[PET-OMAD-S (machine-learned potential)] orthorhombic Cu2LaSi2 (Fmmm, no. 69): volume = 17 Å³/atom
[rVV10] TiSe (P-6m2): volume = 18 Å³/atom; vs measured: TiSe (P63/mmc): volume 17.06 Å³/atom (diffraction)
[PET-OMat-S (machine-learned potential)] tetragonal CuP2Y (I-4m2, no. 119): volume = 18 Å³/atom; vs measured: CuP2Y (Cmme): volume 17.13 Å³/atom (diffraction)
[r²SCAN+D3(BJ)-ATM+SOC] tetragonal Cu2GaInTe4 (I-42m, no. 121), (001) plane strained biaxially by +0.5%: volume = 29 Å³/atom